First-principles data

Task: estimate the PET-MAD-S 1.6 (machine-learned potential) result for Mo1 Pt1 Ru1 Ti1 in Pmmm.
Answer: volume 14.9 Å³ per atom

Q: What does WC give for MnPt in Pmma?
A: The density of electronic states g(E) within roughly 0.4 eV on either side of the Fermi level is 0.646 states/eV per atom and the largest single-site spin moment (m$_{max}$) is 3.274 μB.
As measured, MnPt (P4/mmm) has an ordered moment of 4.3 μB (for Mn, atomically ordered).

Q: What does r2SCAN+D3(BJ) give for ordered MgBr$_{0.5}$I$_{1.5}$ in Pm (-1.5% uniaxial deformation along [010])?
A: The volume is 32.4 Å³ per atom.

Q: What does DFT-PBEsol give for MgMoCl6 in R-3?
A: The elastic stiffness constant C$_{13}$ is 19.76 GPa, the elastic stiffness constant C$_{33}$ is 64.77 GPa, the elastic stiffness constant C$_{44}$ is 24.51 GPa, the largest single-site spin moment (m$_{max}$) is 1.434 μB, the Poisson's ratio ν$_{H}$ in the Hill approximation is 0.212 and the longitudinal acoustic velocity (polycrystalline average) is 4.199 km s⁻¹.

Q: What does GFN1-xTB (tight binding) give for Cu7 Te1 in Fm$\bar{3}$m?
A: The longitudinal acoustic velocity (polycrystalline average) is 3.679 km s⁻¹, the shear sound speed (polycrystalline) is 1.084 km s⁻¹ and the Debye temperature (elastic) is 150.6 K.

Q: What does r2SCAN+D4 give for H5 K1 Na2 Zn1 in Immm?
A: The static relative permittivity is 13.1.

Task: estimate the r2SCAN+SOC result for Cu1 O8 Pt1 Ru2 in Immm ((100) plane strained biaxially by -1.5%, remaining dimensions unchanged).
Answer: density of electronic states g(E) within roughly 0.4 eV on either side of the Fermi level 0.574 states/eV per atom, E(ε) − E(0) 7.415 meV/atom and direction-averaged in-plane stress σ$_{ip}$ (positive for tension) -7.821 GPa

Q: What does rVV10 give for tin(II) sulfide in P6$_{3}$mc (at the lattice parameters of SnSe)?
A: The calculated VBM–CBM gap is 0.37 eV.
In the lab, unstrained SnS (orthorhombic (GeS-type, Pnma)) shows a band gap of 1.16 eV (single crystal, 20 K, x-polarised optical absorption).

Q: What does hybrid DFT (HSE06) give for LaAgInGa2 in Imm2?
A: The volume is 22.4 Å³ per atom.

Q: What does DFT (r2SCAN) give for ordered AlAs$_{0.75}$Sb$_{0.25}$ in Pmm2 (P = 6 GPa)?
A: The minimum optical phonon frequency ω$_{min}$ at the Γ point (imaginary modes negative) is 65.99 cm^-1, the average lattice thermal conductivity at 300 K is 48.18 W/(m K) and the isotropic average of the lattice thermal conductivity tensor at 300 K in the absence of isotopic disorder is 48.82 W/(m K).

Task: estimate the DFT-PBEsol result for Ag2 Be1 Se4 Sn1 in I$\bar{4}$.
Answer: volume 23.8 Å³ per atom

Q: What does DFT (r2SCAN) give for Cl3 Cs1 K2 in P$\bar{3}$m1 (at the lattice parameters of CsK$_{2}$Br$_{3}$)?
A: The calculated direct band gap is 5.197 eV.

Task: estimate the DFT (r2SCAN) result for Mg2STe in I-42d.
Answer: heat of formation -1.33 eV per atom

Q: What does DFT (r2SCAN) give for In1 O1 Y3 in Pm$\bar{3}$m (remark: without LO-TO splitting)?
A: The highest phonon wavenumber at q = 0 (without LO–TO splitting) is 385 cm^-1.

Q: What does MACE-MPA-0 (machine-learned potential) give for C2 Sb1 Si1 Zr4 in P$\bar{6}$m2 (remark: without LO-TO splitting)?
A: The highest phonon wavenumber at q = 0 (without LO–TO splitting) is 465 cm^-1.

Q: What does DFT-PBEsol give for Co1 Ga2 Y1 in Cmcm?
A: The minimum optical phonon frequency ω$_{min}$ at the Γ point (imaginary modes negative) is 91.93 cm^-1.

Q: What does DFT (r2SCAN) give for ordered Mg$_{0.25}$Cd$_{0.25}$Hg$_{0.5}$Se in Cm?
A: The mass density is 6.214 g/cc, the mean NN distance is 2.624 Å, the lattice parameter a is 14.28 Å, the lattice parameter b is 4.335 Å, the lattice constant c is 7.490 Å and the cell angle beta (conventional cell) is 100.2 °.

Task: estimate the hybrid DFT (HSE06) result for Ag3 Cu1 in Pmm2.
Answer: volume 16.5 Å³ per atom

Q: What does PET-OMat-S+D3(BJ) (machine-learned potential) give for ordered CdSe$_{0.75}$Te$_{0.25}$ in Pm?
A: The volume is 30.1 Å³ per atom.

Task: estimate the DFT-PBEsol result for Ag4 In1 in C2/m.
Answer: room-temperature resistivity 4.5 μΩ·cm

Q: What does hybrid DFT (HSE06) give for CuAu-type In$_{0.5}$Ga$_{0.5}$As (uniaxial [001] strain of +3%, laterally clamped)?
A: The calculated VBM–CBM gap is 0.41 eV.
When unstrained In0.5Ga0.5As (alloy, F-43m) is measured, the band gap is 0.81 eV.

Task: estimate the PET-MAD-S 1.6 (machine-learned potential) result for ordered Mg$_{0.2}$Hg$_{0.8}$S$_{0.2}$Te$_{0.8}$ in Imm2.
Answer: minimum optical phonon frequency ω$_{min}$ at the Γ point (imaginary modes negative) 17.08 cm^-1

Task: estimate the MACE-MPA-0 (machine-learned potential) result for Cu1 Hg2 In1 Te4 in Cm.
Answer: volume 34.1 Å³ per atom

Q: What does PBEsol+DMFT give for ordered MoS$_{0.5}$Se$_{0.5}$Te in P3m1?
A: The largest persistent d-electron local moment in the paramagnet is 0.061 μB, the max. instantaneous d moment is 1.763 μB and the mass enhancement m*/m is 1.075.

Task: estimate the DFT (r2SCAN) result for Cd1 S4 Se2 Zn5 in P3m1.
Answer: electron effective mass 0.17 m₀

Q: What does HSE06+D3(BJ) give for chromium dioxide in R3m?
A: The volume is 9.3 Å³ per atom.
As measured, CrO2 (P42/mnm) has a volume of 9.50 Å³/atom (diffraction).

Q: What does HSE06+BSE give for wurtzite zinc sulphide in P6$_{3}$mc (under +1.5% shear between [0001] and [11$\bar{2}$0])?
A: The index of refraction at 589 nm (excitons included) is 2.585.
In experiments on unstrained ZnS (F-43m), the refractive index is 2.37 (at 589 nm).

Q: What does PET-OMat-S (machine-learned potential) give for MoV2N in C2/m?
A: The bulk elastic modulus is 235 GPa.

Q: What does hybrid DFT (HSE06) give for Cu1 La2 Pd1 in P4/mmm?
A: The Debye temperature (elastic) is 175.0 K.

Task: estimate the rMS-RPBEl result for As1 Ba2 in I4/mmm.
Answer: volume 39.2 Å³ per atom
Experimentally, As1 Ba2 (I4/mmm) has a volume of 38.07 Å³/atom (diffraction).

Task: estimate the HSE12 result for C1 Ge3 Si2 Sn2 in Amm2 (P = 2 GPa).
Answer: calculated VBM–CBM gap 0.00 eV

Q: What does DFT (r2SCAN) give for Mg2PbSnTe4 in Pmm2?
A: The reciprocal of the direction-averaged inverse hole effective mass is 0.236 m₀.